Calculated properties

With PET-MAD-S 1.6 (machine-learned potential), we obtain for Cu₃Al [P3m1, #156] a volume of 12.4 Å³/atom. Calculations on Ca₂Pd₂AsP [Cm, #8] with r2SCAN meta-GGA yield a volume of 20.6 Å³/atom. In the lab, Ru (P63/mmc) shows a volume of 13.57 Å³/atom (diffraction). Calculations on Ru [R3̄m, #166] with optB86b-vdW yield a volume of 13.6 Å³/atom. Calculations on ZrWN2 [P-6] with DFT (PBEsol) yield a volume of 11.6 Å³/atom. With r2SCAN meta-GGA, we obtain for Mg₂MnSe₃ [Imm2, #44] (remark: not the ground state) a volume of 26.0 Å³/atom. With DFT (PBEsol), we obtain for CoCu [P4/nmm, #129] a volume of 10.9 Å³/atom. Calculations on ZnCu₃S₄ [P4̄3m, #215] with DFT-LDA yield a volume of 17.2 Å³/atom. Calculations on CdHg₂Se₃ [Cc, #9] with DFT (PBEsol) yield a volume of 28.7 Å³/atom. With PET-OMat-S (machine-learned potential), we obtain for Sc₃Ga₄AlAs₈ [Pm, #6] a volume of 25.8 Å³/atom. With r²SCAN+D3(BJ), we obtain for ZrSn₂S₂Se₄ [C2/m, #12] a volume of 25.2 Å³/atom. With SevenNet-l3i5+D3(BJ) (machine-learned potential), we obtain for BaAg₂SnSeS₂Te [P1, #1] a volume of 26.8 Å³/atom. With r2SCAN meta-GGA, we obtain for Hf5Zn [Cmmm] a volume of 20.7 Å³/atom.